Benchmark for hexagonal ZrP (P63/mmc)

### Lattice constant c
| source | value | notes |
|---|---|---|
| DFT-PBEsol | 12.48 Å | calculated |
| DFT-r2SCAN | 12.56 Å | calculated |
| lab | 12.53 Å | β, γ'-MoC type |

### Lattice constant a
| source | value | notes |
|---|---|---|
| DFT-r2SCAN | 3.71 Å | calculated |
| DFT-PBEsol | 3.661 Å | calculated |
| lab | 3.684 Å | powder X-ray diffraction |
| lab | 3.677 Å | β, γ'-MoC type |

### Density
| source | value | notes |
|---|---|---|
| DFT-r2SCAN | 5.42 g/cm³ | calculated |
| DFT-PBEsol | 5.599 g/cm³ | calculated |
| lab | 5.57 g/cm³ | β, X-ray |